Simulation summary

Crystal & Space group & experiment & Theory & Cell volume per atom [Å3/atom] \\
\hline
intermetallic ScZn & Pnma & ScZn (Pm-3m): volume = 18.80 Å³/atom (diffraction) & r²SCAN & 18.4 \\
Li5Sn2 & R-3m & volume = 18.37 Å³/atom (diffraction) & r²SCAN & 18.0 \\
intermetallic Y$_2$NiCu$_3$Ga$_4$ & P-4m2 & - & r²SCAN & 16.6 \\
zeolite Li-A(BW) (LiAlSiO$_4$·H$_2$O) & - & volume = 10.55 Å³/atom (diffraction) & r²SCAN & 10.5 \\
RbPSeS$_2$ & Immm & - & r2SCAN+rVV10 & 27.6 \\
Cs2WO4 & Pnma & - & r²SCAN & 23.5 \\
sodium calcium manganese bromide (NaCa$_2$MnBr$_8$) & P2/m & - & r2SCAN+U+rVV10 & 29.9 \\
cesium rubidium neptunium chloride (Cs$_2$RbNpCl$_6$) & P2$_1$/c & - & r2SCAN+U & 38.2 \\
intermetallic MoPt$_9$In$_2$ & P4/mmm & - & r²SCAN & 15.9 \\
BaZnAl3 & I4mm & - & r²SCAN & 22.7 \\
ZrIr6Si4 & P-6m2 & - & r²SCAN & 14.4 \\
Gd$_6$MgSi$_2$S$_{14}$ & P3 & - & r²SCAN & 21.3 \\
Ge$_5$SbTe$_7$ & Cm & - & r2SCAN+rVV10 & 28.1 \\
intermetallic La$_2$MgCo$_9$ & R3m & - & r²SCAN & 15.0 \\
rubidium plutonium fluoride (Rb$_2$PuF$_5$) & Pnma & - & r2SCAN+U & 18.8 \\
Zn3Mn2Ta4O16 & P1 & - & r2SCAN+U & 11.5 \\
intermetallic LaAg$_2$Sn & P6$_3$/mmc & - & r²SCAN & 24.2 \\
LiLu(CO3)2 & R-3 & - & r²SCAN & 10.4 \\
intermetallic PtAu$_2$Zn$_7$ & P3m1 & - & r²SCAN & 16.6 \\
titanium tin chloride (TiSnCl$_6$) & C2/m & - & r2SCAN+rVV10 & 25.9 \\
potassium bismuth vanadium bromide (KBiVBr$_6$) & P-31c & - & r2SCAN+U+rVV10 & 33.7 \\
sodium cerium neodymium selenide (Na$_2$CeNdSe$_4$) & P2/m & - & r2SCAN+rVV10 & 27.1 \\
potassium sodium aluminum hydride (KNa$_2$AlH$_6$) & R3 & - & r²SCAN & 13.5 \\
intermetallic VW$_4$Mo$_2$ & P-1 & - & r²SCAN & 15.5 \\
intermetallic SrPdAu$_2$ & R-3m & - & r²SCAN & 21.0 \\
MgGa4Al & C2/m & - & r²SCAN & 18.1 \\
calcium gold indium germanide (Ca$_3$AuIn$_3$Ge$_2$) & P-62m & - & r²SCAN & 23.5 \\
ordered Hf$_{0.5}$Zr$_{0.5}$Al & P4/mmm & - & r²SCAN & 18.9 \\
palladium gold antimonide (Pd$_9$AuSb$_2$) & P4/mmm & - & r²SCAN & 16.0 \\
intermetallic LaPtSn$_2$ & P2$_1$/m & - & r²SCAN & 25.3 \\
YCuSnS3 & Cmcm & - & r²SCAN & 21.2 \\
intermetallic BaTlBi & P3m1 & - & r2SCAN+rVV10 & 37.4 \\